DFT results

Q: What does r2SCAN+U give for Fe1 O8 Rb1 S2 (C2/m)?
A: The magnetic moment per atom is 0.00 μB/atom.

Task: estimate the r2SCAN+U result for Fe5 Mn3 O12 (P1).
Answer: magnetic moment per atom 0.00 μB/atom

Q: What does r²SCAN give for P1 Si6 V10 (P3̄1m)?
A: The magnetic moment per atom is 0.06 μB/atom.

Task: estimate the r²SCAN result for ScTiSe3 (C2/m).
Answer: magnetic moment per atom 0.00 μB/atom

Q: What does r²SCAN give for Co1 La1 Sc3 (Pm3̄m)?
A: The magnetic moment per atom is 0.00 μB/atom.

Task: estimate the r²SCAN result for Ag1 O8 Os1 P2 (C2/m).
Answer: magnetic moment per atom 0.00 μB/atom

Task: estimate the r²SCAN result for Cu1 Ga1 Ti1 Zn1 (Pmmm).
Answer: magnetic moment per atom 0.00 μB/atom

Q: What does r²SCAN give for Ca2 Nb1 O6 Ru1 (P2₁/m)?
A: The magnetic moment per atom is 0.10 μB/atom.

Experiment gives FeCoRuGe (F-43m) a saturation moment per atom of 1.25 μB (5 K, isothermal magnetisation).
Q: What does r²SCAN give for FeCoRuGe (F-43m)?
A: The magnetic moment per atom is 1.25 μB/atom.

Task: estimate the r²SCAN result for Co2 Fe3 Ir3 (Pmmm).
Answer: magnetic moment per atom 1.98 μB/atom

Q: What does r²SCAN give for Ac3 Cd1 K4 O8 (C2/m)?
A: The magnetic moment per atom is 0.06 μB/atom.

Q: What does r²SCAN give for Am1 Ca1 Mg1 Nb1 O6 (Pc)?
A: The magnetic moment per atom is 0.60 μB/atom.